| Compound | Space group | Case | Functional | Calculated band gap Eg [eV] | experiment |
|---|---|---|---|---|---|
| pretulite (ScPO4) | - | - | PBE0 | 7.48 | optical gap 7.0 eV (single crystal, excitonic) |
| rock-salt RbBr | - | on the r2SCAN+rVV10 structure | HSE06 | 5.53 | band gap 7.2 eV |
| Cs3Bi2I6Cl3 | No. 164 | on the r2SCAN+rVV10 structure | PBEsol with ACBN0's U's | 2.36 | optical gap 2.07 eV |
| HgIn2Te4 | I-42m | - | PBE0 | 1.80 | band gap 0.9 eV (defect stannite, single crystal, 300 K, direct, E perpendicular to c, electroreflectance) |
| CsLu7S11 | No. 64 | - | BEEF-vdW | 2.17 | - |
| Ba4B11O20F | No. 36 | on the r2SCAN structure | HSE06 with spin-orbit coupling | 6.69 | - |
| chalcopyrite CdSnAs2 | - | - | PBE0 | 0.76 | band gap 0.26 eV |
| CuSO4·5H2O | No. 2 | - | r2SCAN+D3 | 1.60 | - |